Simulation summary

With HSE06@PBE, we obtain for InPS4 [I-4] (+2% uniaxial strain along [100]) a computed min. direct gap of 3.451 eV. In the lab, unstrained InPS4 (I-4) shows a band gap of 3.44 eV.
With LDA, we obtain for RbF [Fm-3m] (on the lattice of KF) a computed min. direct gap of 6.614 eV. As measured, unstrained RbF (NaCl structure, Fm-3m) has a band gap of 10.3 eV.
With GGA-PBE, we obtain for RuCoCuAl [F4̄3m] a heat of formation of -0.08 eV per atom.
Calculations on NbTa2O6 [P-3m1] (+2.4% biaxial strain in the (0001) plane) with GGA-PBE yield a lowest optical phonon frequency at Γ (imaginary shown as negative) of -124.5 1/cm.